DFT results

Task: estimate the r2SCAN result for the (100) surface of MoGeSi (P4/nmm) (6.8 Å film).
Answer: work function 4.7 eV

Task: estimate the PBEsol result for the neutral V(Mo) defect (next to 7 Nb and 1 Ti) in TiNb5Mo6 (Immm, orthorhombic) (24-atom cell).
Answer: density of states within about 0.4 eV of the Fermi level 0.936 states/eV per atom

Task: estimate the LDA result for dicadmium stannate (C2/m, monoclinic).
Answer: lowest optical phonon at the zone centre (negative if imaginary) 68.85 cm⁻¹

When undoped TiO2 (anatase, I41/amd) is measured, the band gap is 3.2 eV.
Q: What does HISS give for Se substituting for O in anatase TiO2 (I41/amd) (1 in 20)?
A: The computed widest gap near the Fermi level is 2.443 eV and the computed gap between filled and empty levels is 2.443 eV.

Q: What does r2SCAN give for the Mg3HfAu4(110) surface (P4/mmm, tetragonal) (6.9 Å film)?
A: The surface energy is 1.1 J/m².

Q: What does r2SCAN give for the neutral V(Pd) defect in Ta3Pd2 (I4/mmm, tetragonal) (25-atom cell)?
A: The mean outward shift of the defect site's first shell of neighbours is -0.036 Å and the largest shift of a host atom is 0.105 Å.

Task: estimate the r2SCAN result for U2Co2Sn (P4/mbm, tetragonal) (remark: doubtful).
Answer: density of states within about 0.2 eV of the Fermi level 1.222 states/eV per atom, spin polarisation near the Fermi level 44.18 % and largest spin moment on one atom 1.756 μB

Task: estimate the HSE06 result for the Ti4AlSiN2(11-20) surface (P-6m2, hexagonal) (7.4 Å film).
Answer: density of states within about 0.2 eV of the Fermi level 0.406 states/eV per atom

Task: estimate the HSE06 result for La2Pd3InSi4 (P-4m2, tetragonal).
Answer: density of states within about 0.4 eV of the Fermi level 0.281 states/eV per atom

Task: estimate the r2SCAN+rVV10 result for the (010) surface of TiNi2CuAl2 (Amm2) (4.2 Å film).
Answer: computed band gap 0.0 eV

Task: estimate the HISS result for the lead disulfide(100) surface (Pnnm, orthorhombic) (10.8 Å film) (remark: doubtful: it includes the strain energy of another functional's geometry).
Answer: surface energy 0.3 J/m²

Q: What does r2SCAN give for the Se(Al) defect in chalcopyrite copper aluminium disulphide (I-42d, tetragonal) (1 in 8)?
A: The largest spin moment on one atom is 0.193 μB.

Q: What does r2SCAN give for CaYTeSe (R3m, rhombohedral)?
A: The lattice constant a is 4.238 Å, the lattice constant c is 21.29 Å, the density is 5.049 g/cm³, the mean distance to the nearest neighbour is 2.970 Å and the shortest distance between two atoms is 2.925 Å.

Q: What does PBEsol give for the Tl(Al) defect (12-fold site) in epsilon-Fe5Al8 (1 in 16)?
A: The substitution energy is 2.5 eV.

Q: What does PBEsol give for Al2GaB3N6 (P31m, trigonal)?
A: The hole mass (harmonic mean over directions) is 0.839 m_e, the shear modulus (Hill average) is 142.1 GPa, the Young's modulus (Hill average) is 358.5 GPa, the highest zone-centre vibration of the computed cell is 1030 cm⁻¹, the energy of mixing from AlBN2 and GaBN2 in the P3m1 structure is -1.652 meV/atom and the Poisson's ratio (Hill average) is 0.261.

Q: What does r2SCAN give for the Ta4Ga2C(100) surface (Pbam, orthorhombic) (3.6 Å film)?
A: The density of states within about 0.2 eV of the Fermi level is 1.105 states/eV per atom.

Q: What does HSE06 give for an atomically thin sheet of SnPtSe4 (C2/m, monoclinic) (2 layers)?
A: The electron affinity is 4.7 eV.

Q: What does DD-RSH-CAM give for the neutral Y(i) defect in FrY2F7 (Cmmm, orthorhombic) (30-atom cell)?
A: The computed widest gap near the Fermi level is 8.402 eV, the computed gap between filled and empty levels is 2.404 eV, the net spin moment of the cell is 1 μB and the largest spin moment on one atom is 0.207 μB.

Q: What does OFR2 give for V6WMo (Amm2, orthorhombic)?
A: The density of states within about 0.4 eV of the Fermi level is 1.292 states/eV per atom.

Task: estimate the DD-RSH-CAM result for tetragonal double perovskite barium holmium tantalate.
Answer: computed gap between filled and empty levels 6.106 eV and largest spin moment on one atom 3.986 μB

Task: estimate the vdW-DF-cx result for the S(Br) defect (next to 6 K) in CsK2Br3 (P-3m1, trigonal) (1 in 12) (remark: doubtful: it includes the strain energy of another functional's geometry).
Answer: substitution energy 3.2 eV

Task: estimate the vdW-DF3-opt1 result for Ca6GaAl (I4/mmm, tetragonal).
Answer: density of states within about 0.2 eV of the Fermi level 0.818 states/eV per atom

Task: estimate the HSE06 result for the (10-10) surface of InTeS2 (R-3m) (10.9 Å film).
Answer: density of states within about 0.2 eV of the Fermi level 0.138 states/eV per atom

Q: What does PET-MAD-S 1.6 (machine-learned potential) give for the neutral V(In) defect in Ni6In2N (P4/mmm, tetragonal) (36-atom cell, from the pure elements)?
A: The defect formation energy is 2.2 eV.

Task: estimate the TM result for the Re(Mg) defect in alpha-dimagnesium tricarbide (1 in 16) (remark: doubtful: it includes the strain energy of another functional's geometry).
Answer: substitution energy 4.5 eV

Q: What does MS1 give for the neutral Ga(Te) defect (site 4 of 4) in InGa4Te7 (Pmn21, orthorhombic) (24-atom cell)?
A: The computed widest gap near the Fermi level is 0.434 eV and the computed gap between filled and empty levels is 0.000 eV.

Task: estimate the HSE06 result for the BaPdSn3(100) surface (I4mm, tetragonal) (4.9 Å film) (remark: doubtful: it includes the strain energy of another functional's geometry).
Answer: surface energy 0.7 J/m²

Task: estimate the r2SCAN result for the ZrTiSn(100) surface (P4/nmm, tetragonal) (9.9 Å film).
Answer: mean distance to the nearest neighbour 2.853 Å, distance between the film's outermost nuclei 8.395 Å and shortest distance between two atoms 2.776 Å

Q: What does HSE06 give for the Rb2NbO3F(100) surface (I4mm, tetragonal) (10.0 Å film)?
A: The surface energy is 0.6 J/m².

Task: estimate the PBEsol+DMFT result for the neutral V(Ta) defect (8-fold site) in Ta2Ru3IrAl2 (P4mm, tetragonal) (32-atom cell).
Answer: largest lasting moment of a d shell in the paramagnet 0.055 μB and largest instantaneous moment of a d shell 1.463 μB

Task: estimate the HSEsol result for the neutral V(Ag) defect (9-fold site) in Sc3Ag4Ge2 (P31m, trigonal) (27-atom cell).
Answer: density of states within about 0.4 eV of the Fermi level 0.399 states/eV per atom

Task: estimate the Stillinger-Weber (force field) result for the Cd2SSe(110) surface (I-42d, tetragonal) (8.4 Å film).
Answer: surface energy 0.8 J/m²